Simulation summary

PtCo2Ni [P3m1], -2.4% uniaxial strain along [1-100], other dimensions held | MACE-MPA-0 (machine-learned potential) | total energy per atom referenced to zero strain 8.624 meV per atom | uniaxial stress σ (positive in tension) -9.517 GPa
orthorhombic Au₂P₂Pb [Cmcm, orthorhombic], biaxial ε_∥ = -1.5%, (010) plane | DFT (PBE) | cell volume per atom 21.2 A^3/atom [experiment: unstrained Au2P2Pb (Cmcm): volume 20.64 Å³/atom (diffraction)]
CdZn3S4 [P3m1] | B3LYP | calculated E_g^dir 3.097 eV [experiment: Cd0.25Zn0.75S (alloy, P63mc): band gap 3.2 eV (film, optical absorption)]
trigonal Bi₄P₂SeTe₅ [P3m1, trigonal] | PBE+D3(BJ) | cell volume per atom 29.1 A^3/atom
orthorhombic GeSiW [Cmmm, orthorhombic], biaxial ε_∥ = +2.4%, (001) plane | DFT (PBE) | calculated bandgap energy 0.00 eV
rhombohedral Br₂Ni [R3̄m, rhombohedral], biaxial ε_∥ = +0.8%, (0001) plane | PBE+D3(BJ) | cell length a 3.668 Å | lattice parameter c 18.05 Å | theoretical density 5.176 g/cm3 | average nearest-neighbor distance ⟨d_NN⟩ 2.536 Å | minimum distance from Ni to its nearest neighbors 2.536 Å | maximum first-shell bond length around nickel 2.536 Å [experiment: unstrained Br2Ni (CdCl2 type, R-3m): a = 3.708 Å; unstrained Br2Ni (R-3m): density 5.1 g/cm³]
trigonal N₂PbSi [P3m1, trigonal], biaxial ε_∥ = +0.5%, (0001) plane | PBE+rVV10L | calculated bandgap energy 0.83 eV
BaAl2HfO6 [R32] | RPBE | hole effective mass m_h* harmonically averaged over directions 1.101 m_e
tetragonal Au₂LaMn [P4/mmm, tetragonal] | DFT (PBEsol) | D(E) averaged from about 0.2 eV below to about 0.2 eV above E_F 0.652 states/eV per atom | Fermi-surface average of v_F 4.425 10⁵ m/s | spin polarization near the Fermi level -23.23 % | highest spin magnetic moment among all atomic sites 3.921 μB
cubic CaTl₃ [Pm3̄m, cubic] | DFT (r2SCAN) | calculated bandgap energy 0.00 eV [experiment: band gap 0 eV (a metal, no gap)]
orthorhombic BiO₄Sb [Cmmm, orthorhombic] | WC | calculated bandgap energy 0.90 eV
rhombohedral Sb, biaxial ε_∥ = +2%, (0001) plane | CHGNet 0.3.0 (machine-learned potential) | total energy per atom referenced to zero strain 0.150 meV per atom | average in-plane stress (σ_xx + σ_yy)/2 (tensile > 0) 0.048 GPa
Cs2PbSnCl6 [P4/mmm] | PET-MAD-S 1.6 (machine-learned potential) | elastic modulus C44 5.59 GPa
Tl3Br2I [P-6m2], +1% uniaxial strain along [0001] | PET-OMAD-S (machine-learned potential) | cell volume per atom 36.9 A^3/atom
monoclinic NiPt₃Si₄ [Pm, monoclinic], biaxial ε_∥ = -1.2%, (001) plane | DFT (PBE) | D(E) averaged from about 0.2 eV below to about 0.2 eV above E_F 0.305 states/eV per atom | total energy per atom referenced to zero strain 3.607 meV per atom | average in-plane stress (σ_xx + σ_yy)/2 (tensile > 0) -3.219 GPa
ScGaAl2N4 [Pm], +3% biaxial strain in the (010) plane | DFT (PBEsol) (remark: doubtful) | hole effective mass m_h* harmonically averaged over directions 1.298 m_e
Mn2CoNi [P4/mmm] | MACE-MPA-0 (machine-learned potential) | elastic modulus C44 127.4 GPa | Voigt-Reuss-Hill Poisson ratio ν_VRH 0.281 | longitudinal sound velocity v_l (polycrystalline) 5.941 km s⁻¹ | v_t (polycrystal) 3.280 km s⁻¹ | Debye temperature (elastic) 471.8 K
trigonal PbSi₃ [P3̄m1, trigonal] | DFT (PBE) | cell volume per atom 24.9 A^3/atom
trigonal Al₄Cu₂Ni₃Ru [P3m1, trigonal] | PET-OMat-S (machine-learned potential) | lowest zone-centre optic mode frequency (negative when imaginary) 74.70 1/cm
tetragonal Sb₂Th [P4/nmm, tetragonal] | DFT (r2SCAN) | theoretical density 8.822 g/cm3 | average nearest-neighbor distance ⟨d_NN⟩ 3.187 Å | cell length a 4.407 Å | lattice parameter c 9.217 Å | average distance from the Sb site to its first coordination shell 3.241 Å [experiment: a = 4.34, c = 9.15 Å (C38)]
monoclinic AsGaN₄Sc₂ [Pm, monoclinic] | DFT (PBEsol) | calculated E_g^dir 1.266 eV
trigonal MoS₃SeW [P3m1, trigonal], biaxial ε_∥ = +0.5%, (0001) plane | GFN1-xTB (tight binding) | cell volume per atom 17.9 A^3/atom
hexagonal AsMnRu [P6̄2m, hexagonal], biaxial ε_∥ = -3%, (0001) plane | LAK | net magnetization 1.35 μ_B/atom [experiment: unstrained AsMnRu (Fe2P type, P-62m): saturation moment per atom 1.3 μB]
ordered Cd₀.₅Zn₀.₅Cl₂, two-dimensional structure, in-plane ε_xx = ε_yy = +3.6% | DFT-LDA | m_e* 0.42 m_e
rhombohedral CdPbSeTe [R3m, rhombohedral], under 4 GPa | DFT (PBE) | cell volume per atom 27.2 A^3/atom
TlGaSe2, sheet | PBEsol+D3(BJ) (remark: doubtful) | CBM depth below vacuum 4.51 eV
orthorhombic Si₆Ta₂V [C222, orthorhombic] | PET-OMAD-S (machine-learned potential) | E_f -0.57 eV per atom
rhombohedral ordered CdS₀.₆Se₀.₄ [R3m, rhombohedral], under 8 GPa | PET-OMat-S (machine-learned potential) | cell volume per atom 24.4 A^3/atom
orthorhombic Fe₃Ni₅ [Pmm2, orthorhombic] | DFT (r2SCAN) | net magnetization 1.51 μ_B/atom
tetragonal O₄TaY [P4̄m2, tetragonal] | HSE06@PBE | calculated E_g^dir 4.770 eV [experiment: O4TaY (C2/c): band gap 5.0 eV (transmittance)]
trigonal Al₅Gd₃O₁₄Sn [P321, trigonal] | PBE+U | E_f -3.41 eV per atom
tetragonal GaInN₃Sc [I4mm, tetragonal] | DFT (PBE) | E_f -0.46 eV per atom